First-principles data

As measured, Si0.5Ge0.5 (alloy, amorphous) has an optical gap of 1.43 eV (film, hydrogenated a-Si,Ge:H, about 50 at.% Ge, magnetron sputtered, Tauc plot). When SiGe [P3m1] (+3.6% biaxial strain in the (0001) plane) is calculated with DFT (PBEsol), the computed energy band gap is 0.00 eV.
Experimentally, ZnSe (P63mc) has a volume of 22.39 Å³/atom (diffraction). We ran DFT (PBE) on wurtzite ZnSe [P63mc, No. 186] and found that its V/N is 23.5 A^3/atom.
In the lab, Mg0.5Zn0.5O (alloy) shows a band gap of 4.5 eV (film, metastable solid solution). When ZnMgO2 [Cm, No. 8] ((001) in-plane biaxial strain of +3%) is calculated with DFT (PBEsol), the computed energy band gap is 1.70 eV.
When W2ZnCdO8 [P2, No. 3] ((100) in-plane biaxial strain of +3%) is calculated with DFT (PBEsol), the lattice parameter along the a axis is 4.694 Å, the unit cell dimension b is 6.018 Å, the unit cell dimension c is 5.155 Å, the ρ_calc is 7.683 g/cm^3, the mean distance to the closest neighbouring atom is 1.903 Å and the shortest O nearest-neighbour distance is 1.798 Å.
We ran DFT (PBEsol) on InC [Fm-3m, No. 225] (in the unit cell of InN) and found that its mean distance to the closest neighbouring atom is 2.320 Å and its mean bond length between the C site and its 6 nearest neighbours is 2.320 Å.
We ran r2SCAN meta-GGA on AlMo4C3 [P63/mmc, No. 194] (-3% uniaxial strain parallel to [11-20]) and found that its unit cell dimension c is 23.80 Å, its ρ_calc is 7.840 g/cm^3, its mean distance to the closest neighbouring atom is 2.202 Å, its shortest C nearest-neighbour distance is 2.091 Å, its largest C–ligand distance in the first coordination shell is 2.209 Å and its average Poisson strain is 0.349 %.
As measured, unstrained TiZrO4 (alloy, Pbcn) has a band gap of 3.65 eV (diffuse reflectance at room temperature). We ran HSE06 hybrid DFT on TiZrO4 [Cmmm, No. 65] (+1.5% uniaxial strain parallel to [001]) and found that its computed Eg (direct) is 3.752 eV.
In the lab, unstrained WB (I41/amd) shows a volume of 10.27 Å³/atom (diffraction). We ran DFT-LDA on α-WB [I41/amd] (-3% biaxial strain in the (001) plane) and found that its V/N is 9.8 A^3/atom.
We ran r²SCAN+rVV10 on MoTe2 [Pa-3, No. 205] (remark: doubtful: it includes the strain energy of another functional's geometry) and found that its E − E(P21/m) is 224.4 meV per atom.
We ran DFT (PBEsol) on GaIn4As5 [Imm2, No. 44] (in the unit cell of In4GaP5) (remark: doubtful: the gap is so narrow that the bands may be inverted) and found that its conduction-band effective mass is 0.02 m_0.
When PdF2-type MgF2 (under an applied pressure of 10 GPa) is calculated with r2SCAN meta-GGA (remark: doubtful), the harmonic mean of the directional hole effective masses is 2.834 m_0.
We ran Stillinger-Weber (force field) on a freestanding sheet of MoWTe4 and found that its mean 2D Young's modulus is 82.13 N/m.
We ran DFT (PBE) on CuCdO2 [R3m, No. 160] (remark: doubtful) and found that its total magnetic moment per atom is 0.14 Bohr magnetons per atom.
When In5GaP5Sb [P3m1] is calculated with DFT (PBEsol), the elastic modulus C44 is 23.44 GPa, the Poisson's ratio (Voigt–Reuss–Hill average) is 0.296, the empirical Vickers hardness estimate is 4.432 GPa, the longitudinal sound velocity vl (polycrystalline) is 4.537 km s⁻¹, the speed of sound (shear waves, polycrystal) is 2.443 km s⁻¹ and the elastic-constant Debye temperature TD is 274.5 K.
When NiCuSrAs2 [I-4m2, No. 119] ((110) in-plane biaxial strain of +2.25%) is calculated with r2SCAN meta-GGA, the near-Fermi-level density of states (DOS, window half-width ≈ 0.2 eV) is 0.410 states/eV per atom.
When In8O8STe3 [P4/mmm, No. 123] is calculated with DFT (PBEsol), the near-Fermi-level density of states (DOS, window half-width ≈ 0.4 eV) is 0.193 states/eV per atom.